{"formula": "C26H17F2NO4", "sg": "P-1, triclinic", "case": "under 2 GPa pressure", "experiment": "C26H17F2NO4 (P-1) at ambient pressure: volume = 10.11 Å³/atom (173 K, diffraction)", "xc": "HSE06+D3(BJ)", "remark": "doubtful: the cell isn't fully relaxed", "V/N [Å³ per atom]": 8.7}